Simulation summary

formula; space group; case; experimental value; theory; remark; total (electronic + ionic) dielectric constant
Mg2SiO4; P-3m1; +1% biaxial strain in the (0001) plane; unstrained Mg2SiO4 (forsterite, orthorhombic, Pnma): static permittivity = 6.2; PBEsol; -; 8
BeZnSi₂Sb₃P; No. 1; -; -; PBEsol; doubtful; 15
MgZnCd₂TeSe₃; No. 8; -; -; PBEsol; doubtful; 10
Al₂SiSe; No. 122; -; -; PBEsol; doubtful; 13
InGa3S2Te4; P1; -; -; r2SCAN; -; 12
CaO; -; biaxially strained by +1.6% in the (111) plane, cell otherwise fixed; unstrained CaO (Fm-3m): static permittivity = 11.8 (283 K, dielectric measurement at 2 MHz); LDA; -; 16
K₂MgH₃F; No. 71; +1% equibiaxial strain in (001); -; r2SCAN+D3(BJ); -; 7
Bi₂In₂S₅O; No. 1; -0.75% equibiaxial strain in (010); -; PBEsol; -; 38
Mg₄ZnTe₅; No. 160; -; -; r2SCAN; -; 8
In₂GaP₃; No. 36; -; -; PBEsol; doubtful; 13
chalcopyrite BeSiN₂; -; -; -; PBEsol; -; 9
Ba₂ZrTiN₄; No. 99; -; -; LDA; doubtful; 33
YAlO₃ perovskite; -; biaxially strained by -2.4% in the (001) plane, cell otherwise fixed; unstrained YAlO3 (Pnma): static permittivity = 16 (298 K); PBEsol; -; 16
SrB₂S₄; No. 66; -; -; PBEsol; -; 8
LiScAlBiO6; R3; +1.5% uniaxial strain along [1-100]; -; r2SCAN; -; 15
Rb2HfF6; P-3m1; -; -; PBEsol; -; 9
Ba₂CaCl₆; No. 189; lattice parameters set to Ba₂SrCl₆ values; -; PBEsol; -; 14
Al₂WO₆; No. 162; -3.6% equibiaxial strain in (0001); -; r2SCAN; -; 20
K₂NaLiTe₂; No. 115; -; -; PBEsol; -; 9
Sr₂CaWO₆; No. 12; -; -; r2SCAN; -; 24
RbMgTlF4; I4mm; -; -; r2SCAN+D4; -; 13
ZnCdSn₃O₈; No. 8; -; -; r2SCAN; -; 11
MgCu₂SiS₄; No. 31; -1.2% equibiaxial strain in (010); -; r2SCAN; -; 8
Sr₂SeH₂; No. 139; sheared by +2.25% between the [110] and [001] axes; -; PBEsol; -; 13